Calculated properties

As measured, Mo0.25W0.75S2 (alloy, P63/mmc) has an optical gap of 1.9 eV (1 layer, reflectance contrast at room temperature). HSE06@PBE gives MoS<sub>8</sub>W<sub>3</sub> [Pmm2, orthorhombic] a calculated smallest direct gap of 1.978 eV.
In the lab, SnO2 (P42/mnm) shows a band gap of 3.5 eV (rutile). HSE06@PBE predicts that rutile tin(IV) oxide [P4<sub>2</sub>/mnm, tetragonal] has a calculated smallest direct gap of 2.347 eV.
revPBE predicts that AlC<sub>2</sub>CuO<sub>6</sub> [R-3, rhombohedral] (ε<sub>biax</sub> = -1.5% in the (0001) plane) has a calculated smallest direct gap of 1.423 eV.
r2SCAN+rVV10 predicts that Cl<sub>3</sub>ILiNa<sub>3</sub> [R3m, rhombohedral] (ε<sub>biax</sub> = -1% in the (0001) plane) has a calculated smallest direct gap of 3.402 eV.